First-principles data

1. Ca3NSb in #221: DFT-PBEsol computed lowest direct bandgap 0.316 eV
2. wurtzite aluminum nitride in #186, +1.2% biaxial strain in the (0001) plane: DFT-HSE06 computed lowest direct bandgap 5.228 eV; vs experimental value: unstrained AlN (wurtzite, P63mc): band gap = 6.2 eV (298 K)
3. CaZn2As2 in #164, on the lattice of CaZn2P2: DFT-PBE hole effective mass (harmonic mean over directions) 0.160 m0
4. hexagonal close-packed tin: DFT-PBEsol cell volume per atom 26.3 Å^3/atom; vs experimental value: Sn (I41/amd): volume = 27.05 Å³/atom (diffraction)